Benchmark for Hf3Pd4P3 (Pnma)

Volume: calculated: r²SCAN 15.52 Å³/atom | measured: 15.40 Å³/atom (295 K, diffraction)